Formula, Symmetry, System, Method, Remark, Average volume per atom [A^3/atom], experiment
Al7P4As2Sb, No. 160, -, PET-OMat-S (machine-learned potential), -, 22.8, -
Y3RhIn2Al3, No. 189, -, optPBE-vdW, -, 22.1, -
Ba3Sc2S6, No. 139, -, r2SCAN, -, 27.8, -
LaCuGa2, No. 166, -, HSE06, -, 21.2, -
SrCu2Zn, No. 166, -, r2SCAN+D3(BJ)-ATM, -, 20.2, -
Nb3Au, No. 223, -, vdW-DF3-opt2, -, 17.6, volume = 17.66 Å³/atom (diffraction)
H, No. 194, at 4 GPa, rVV10, doubtful: two programs disagree under rVV10, 6.4, -
HfGe, No. 63, -, MACE-MPA-0 (machine-learned potential), -, 18.4, -